Within DFT-PBE, a neutral Ti vacancy in BeTiB in P-6m2 (24-atom cell) is found to have a density of electronic states g(E) within roughly 0.4 eV on either side of the Fermi level of 0.488 states/eV per atom.
A neutral vacant Na site (Va_{Na}) in NaIn₂ in P6/mmm, #191 (36-atom cell) was studied in DFT (r2SCAN), where its density of electronic states g(E) within roughly 0.4 eV on either side of the Fermi level equals 0.386 states/eV per atom.
HfMoN2 in P-6m2 was studied in DFT (LDA), where its density of electronic states g(E) within roughly 0.4 eV on either side of the Fermi level equals 0.281 states/eV per atom.
A neutral Si vacancy (4-fold site) in RuPdSi4 in R-3m (24-atom cell) was studied in DFT (r2SCAN) (remark: doubtful), where its density of electronic states g(E) within roughly 0.4 eV on either side of the Fermi level equals 0.321 states/eV per atom.
Within DFT-PBE, neutral B in an interstitial position (Bᵢ) in Nb₃C₂I in P3̄m1, #164 (24-atom cell) is found to have a density of electronic states g(E) within roughly 0.4 eV on either side of the Fermi level of 0.422 states/eV per atom.
Sb substituting for Mo in TaWMo2Se8 in P-6m2 (16.7% Sb) was studied in optB88-vdW, where its density of electronic states g(E) within roughly 0.4 eV on either side of the Fermi level equals 0.299 states/eV per atom.
Within GFN1-xTB (tight binding), SnCSi6 in R3m is found to have a density of electronic states g(E) within roughly 0.4 eV on either side of the Fermi level of 0.319 states/eV per atom.
I replacing Br (I_{Br}) in ZrBr₃ in P6₃/mcm, #193 (16.7% I) was studied in PW91 (remark: doubtful), where its density of electronic states g(E) within roughly 0.4 eV on either side of the Fermi level equals 0.326 states/eV per atom.
Within GFN1-xTB (tight binding), a neutral vacant S site (Va_{S}) (site 3 of 3) in NbWS₃Se in P3m1, #156 (24-atom cell) is found to have a density of electronic states g(E) within roughly 0.4 eV on either side of the Fermi level of 0.464 states/eV per atom.
fcc Li was studied in DFT-PBE, where its density of electronic states g(E) within roughly 0.4 eV on either side of the Fermi level equals 0.509 states/eV per atom, its Hill shear modulus equals 5.73 GPa, its aggregate Young's modulus Y (VRH) equals 15.13 GPa, its elastic modulus C11 equals 16.56 GPa, its elastic modulus C12 equals 12.67 GPa and its elastic modulus C44 equals 11.36 GPa. Experimentally, Li (Im-3m) has a shear modulus of 4 GPa (298 K, Hill average of elastic constants measured by nanoindentation). Experimentally, Li (β (bcc, A2), Im-3m) has a Young's modulus of 11.4 GPa.
Within DFT-PBEsol, B replacing C (B_{C}) in Si₂CGe in P3m1, #156 (1 in 9) is found to have a density of electronic states g(E) within roughly 0.4 eV on either side of the Fermi level of 0.197 states/eV per atom.
Within r2SCAN+D4, a neutral In-on-Ga antisite (next to 4 P) in In2Ga4P3Sb3 in Pmm2 (24-atom cell) is found to have a density of electronic states g(E) within roughly 0.4 eV on either side of the Fermi level of 0.024 states/eV per atom.
Within DFT (LDA), C15 YNi₂ is found to have a density of electronic states g(E) within roughly 0.4 eV on either side of the Fermi level of 0.707 states/eV per atom.
Within DFT-PBEsol, YAl2 in Fd-3m (remark: doubtful) is found to have a density of electronic states g(E) within roughly 0.4 eV on either side of the Fermi level of 0.509 states/eV per atom.
A neutral vacant Sb site (Va_{Sb}) (4-fold site) in LaAgSb₂ in P4/nmm, #129 (32-atom cell) was studied in DFT (r2SCAN) (remark: doubtful), where its density of electronic states g(E) within roughly 0.4 eV on either side of the Fermi level equals 0.208 states/eV per atom.
Within DFT-PBE, a neutral vacant W site (Va_{W}) (site 2 of 2) in W₃MoSi₈ in P2/m, #10 (24-atom cell) is found to have a density of electronic states g(E) within roughly 0.4 eV on either side of the Fermi level of 0.110 states/eV per atom.
Vanadium replacing W (next to 2 Re and 6 W) in W₆Re in C2/m, #12 (16.7% V) was studied in DFT-PBEsol, where its density of electronic states g(E) within roughly 0.4 eV on either side of the Fermi level equals 0.547 states/eV per atom.
Within r2SCAN+rVV10, Bi replacing Se (Bi_{Se}) in HfTiSe₂Te₂ in P2/m, #10 (1 in 8) is found to have a density of electronic states g(E) within roughly 0.4 eV on either side of the Fermi level of 0.399 states/eV per atom.
MoWB₈ in P1̄, #2 was studied in DFT-PBE, where its density of electronic states g(E) within roughly 0.4 eV on either side of the Fermi level equals 0.100 states/eV per atom.
A neutral Si antisite on the Pd site (Si_{Pd}) (4-fold site) in Pd₂Si in P31m, #157 (27-atom cell) was studied in DFT-PBEsol, where its density of electronic states g(E) within roughly 0.4 eV on either side of the Fermi level equals 0.231 states/eV per atom.
PdSe₂ in Pa3̄, #205 was studied in r2SCAN+rVV10, where its density of electronic states g(E) within roughly 0.4 eV on either side of the Fermi level equals 0.537 states/eV per atom.
Within PBE+D3(BJ), a neutral Se vacancy (next to 3 V) in VTaSe4 in P-6m2 (under -0.8% of biaxial strain in the (0001) plane, 24-atom cell) is found to have a density of electronic states g(E) within roughly 0.4 eV on either side of the Fermi level of 0.597 states/eV per atom.
W replacing Mo (W_{Mo}) in TiMoSi₄ in F222, #22 (1 in 6) was studied in DFT-PBEsol, where its density of electronic states g(E) within roughly 0.4 eV on either side of the Fermi level equals 0.368 states/eV per atom.
Within r2SCAN+rVV10, a neutral vacant Li site (Va_{Li}) in LiMg₂Pt in Fm3̄m, #225 (32-atom cell) is found to have a density of electronic states g(E) within roughly 0.4 eV on either side of the Fermi level of 0.330 states/eV per atom.
Within DFT-PBEsol, AgCuSn in I4/mmm, #139 is found to have a density of electronic states g(E) within roughly 0.4 eV on either side of the Fermi level of 0.332 states/eV per atom.
A neutral vacant Nb site (Va_{Nb}) in NbWO₄ in P6̄m2, #187 (24-atom cell) was studied in DFT (LDA) (remark: doubtful), where its density of electronic states g(E) within roughly 0.4 eV on either side of the Fermi level equals 0.174 states/eV per atom.
A neutral In antisite on the Sn site (In_{Sn}) in Nb₆InSn in Pm3̄, #200 (32-atom cell) was studied in DFT-PBE, where its density of electronic states g(E) within roughly 0.4 eV on either side of the Fermi level equals 1.218 states/eV per atom.
Within DFT (LDA), MnZnS₂ in P4/mmm, #123 is found to have a density of electronic states g(E) within roughly 0.4 eV on either side of the Fermi level of 0.438 states/eV per atom, a spin polarization P close to the Fermi level of -31.36 %, a highest phonon frequency at q = 0 for the cell used in the calculation of 317.6 cm-1, a maximum spin magnetic moment on a single atom of 3.510 Bohr magnetons and a ΔE_mix vs. Fm3̄m MnS and Fm3̄m ZnS of 19.17 meV atom⁻¹.
Sn₃N₂P₂ in P2₁/m, #11 was studied in DFT (r2SCAN), where its density of electronic states g(E) within roughly 0.4 eV on either side of the Fermi level equals 0.047 states/eV per atom.
Within DFT-PBEsol, neutral O in an interstitial position (Oᵢ) in VIr₃ in Pm3̄m, #221 (32-atom cell) is found to have a density of electronic states g(E) within roughly 0.4 eV on either side of the Fermi level of 0.662 states/eV per atom.
Within DFT-PBE, vanadium replacing Ta (site 3 of 3) in Ti₃Ta₃C₄Si₂ in P3m1, #156 (1 in 12) is found to have a density of electronic states g(E) within roughly 0.4 eV on either side of the Fermi level of 0.372 states/eV per atom.
Al replacing Zn (Al_{Zn}) (next to 3 Au) in Mg₂AuAgZn₂ in P6̄m2, #187 (1 in 12) was studied in DFT-PBE, where its density of electronic states g(E) within roughly 0.4 eV on either side of the Fermi level equals 0.269 states/eV per atom.